Computed values

the yttrium indium nitride YInN2 (space group I41/amd) was studied in HSE06, where its theoretical direct band gap equals 2.553 eV.

The (101) face of YOCl (yttrium oxide chloride) (space group P4/nmm) (slab thickness = 13.2 Å) was studied in HSE06@PBE, where its theoretical direct band gap equals 5.869 eV.

The (11-20) face of ZnSiN2 (zinc silicon nitride) (space group R3m) (slab thickness = 9.3 Å) was studied in PBE0@PBE, where its theoretical direct band gap equals 3.187 eV.

Within HSE06, the (11-20) surface of InGaZnO4 (space group R3m) (6.6 Å film) is found to have a theoretical direct band gap of 3.403 eV. Experiment gives bulk InGaZnO4 (R-3m) a band gap of 3.5 eV (single crystal).

Within PBEsol, the (100) face of KAgSb2S4 (space group C2) (slab thickness = 17.1 Å) is found to have a theoretical direct band gap of 1.187 eV.

The (010) face of lanthanum yttrium scandium oxide LaYSc2O6 (space group Cm) (slab thickness = 3.5 Å) was studied in PBEsol, where its theoretical direct band gap equals 2.938 eV.

Within r²SCAN, the (010) surface of Al2AsP (space group Pmc21) (20.4 Å film) is found to have a theoretical direct band gap of 1.965 eV.

Within PBE0@PBE, the (10-10) face of wurtzite cadmium monosulfide (slab thickness = 18.2 Å) is found to have a theoretical direct band gap of 2.826 eV. In the lab, bulk CdS (wurtzite, P63mc) shows a band gap of 2.45 eV.

Within HSE06@PBE, a two-dimensional (2D) nanosheet of orthorhombic germanium(II) selenide (thickness of 2 layers) is found to have a theoretical direct band gap of 1.498 eV. In the lab, GeSe (Pnma) shows a smallest direct gap of 1.52 eV (nanostructure, 4 layers, diffuse reflectance).

Within PBEsol, the (010) surface of Hg2SSe (space group Cm) (10.6 Å film) is found to have a theoretical direct band gap of 0.697 eV.

Within HSE06, the (110) face of cubic zinc telluride (slab thickness = 10.9 Å) is found to have a theoretical direct band gap of 2.498 eV. In experiments on bulk ZnTe (zinc blende, F-43m), the band gap is 2.25 eV.

Within PBE0@PBE, a two-dimensional (2D) nanosheet of tungsten molybdenum sulfide WMoS4 (space group Cm) (thickness of 2 layers) is found to have a theoretical direct band gap of 2.881 eV. Experiment gives bulk WMoS4 (alloy, P63/mmc) a smallest direct gap of 1.85 eV (photoluminescence).

The (100) face of ZrO2 (zirconium(IV) oxide) (space group Pca21) (slab thickness = 10.6 Å) was studied in HSE06 (remark: doubtful: the cells may differ in a second way, such as a distortion that only some of them made, so their differences needn't come from the stated change), where its theoretical direct band gap equals 5.263 eV. Experimentally, bulk ZrO2 (monoclinic, P21/c) has a smallest direct gap of 5.3 eV (electron energy loss spectroscopy).

Within HSE06, the (110) surface of CdO (space group F-43m) (5.5 Å film) is found to have a theoretical direct band gap of 1.942 eV. Experimentally, CdO (Fm-3m) has a smallest direct gap of 2.29 eV (polycrystal, optical, degenerate n-type, annealed at 1000 C, Burstein shifted, photocurrent spectroscopy).

The (0001) face of quartz (silicon(IV) oxide) (space group P3221) (slab thickness = 9.1 Å) was studied in HSE06, where its theoretical direct band gap equals 5.545 eV. When bulk SiO2 (P42/mnm) is measured, the optical gap is 8.75 eV (single crystal, 290 K, optical absorption threshold).

Within HSE06, natroxalate (NaCO2) is found to have a theoretical direct band gap of 5.146 eV.

Within r²SCAN, InAlN2 (space group I-42d) is found to have a theoretical direct band gap of 1.993 eV. As measured, Al0.5In0.5N (alloy, wurtzite, P63mc) has an optical gap of 2.56 eV (film, sputtered on sapphire, degenerate n-type 10^20-10^21 cm-3, Burstein-Moss shifted).

β-trisilicon tetranitride was studied in PBE0@PBE, where its theoretical direct band gap equals 6.750 eV. Measurements on Si3N4 (Fd-3m) find a band gap of 4.85 eV (powder, soft X-ray emission and absorption).

Within HSE06, the (110) face of SnSSe (space group I41md) (slab thickness = 10.6 Å) is found to have a theoretical direct band gap of 1.326 eV.

Within HSE06, Mg6SiGe2 (space group Immm) is found to have a theoretical direct band gap of 0.889 eV.

A two-dimensional (2D) nanosheet of Hf3SSe5 (space group R3) (thickness of 2 layers) was studied in HSE06@PBE, where its theoretical direct band gap equals 2.210 eV.

Within HSE06, Pb5S4Se (space group I4/mmm) is found to have a theoretical direct band gap of 0.582 eV.

Within PBEsol, the (110) face of NbNO (space group I41md) (slab thickness = 5.6 Å) is found to have a theoretical direct band gap of 1.892 eV. Measurements on NbNO (P21/c) find an optical gap of 2.1 eV (at an unstated temperature, on a film).

Within HSE06, the (110) face of zinc-blende gallium(III) antimonide (space group F-43m) (slab thickness = 13.2 Å) is found to have a theoretical direct band gap of 1.142 eV. Experimentally, bulk GaSb (zincblende, F-43m) has a band gap of 0.7 eV (300 K).

Within PBEsol, the (11-20) surface of Cd2HgSeTe2 (space group P3m1) (6.8 Å film) is found to have a theoretical direct band gap of 1.168 eV.

Within r2SCAN+D3(BJ), the (11-20) face of Mg4SiGe (space group R-3m) (slab thickness = 11.2 Å) is found to have a theoretical direct band gap of 0.508 eV.

Within r2SCAN+D3(BJ), a two-dimensional (2D) nanosheet of HfPtSe3Te (space group Pm) (thickness of 2 layers) (remark: doubtful: the gap is so narrow that the bands may be crossed or inverted) is found to have a theoretical direct band gap of 0.235 eV.

A two-dimensional (2D) nanosheet of WS2 (tungsten(IV) sulfide) (space group P63/mmc) (thickness of 3 layers) was studied in rSCAN, where its theoretical direct band gap equals 1.964 eV. As measured, WS2 (P63/mmc) has a smallest direct gap of 1.97 eV (roughly, as the A exciton's energy, at an unstated temperature, by spectroscopic ellipsometry, on exfoliated multilayer flakes).

The (010) face of In2GaSb2As (space group Cm) (slab thickness = 9.0 Å) was studied in HSEsol, where its theoretical direct band gap equals 1.343 eV.

Within PBE0@PBE, the (11-20) surface of Ba2HF3 (space group R3m) (6.6 Å film) is found to have a theoretical direct band gap of 4.690 eV.

Within HSE06, the (10-11) surface of TiO2 (space group P3121) (7.8 Å film) is found to have a theoretical direct band gap of 5.027 eV. In experiments on bulk TiO2 (anatase, I41/amd), the smallest direct gap is 3.98 eV (experiment quoted from earlier work).

Within HSE06@PBE, the (10-10) surface of BaCP2 (space group R-3m) (6.0 Å film) is found to have a theoretical direct band gap of 0.744 eV.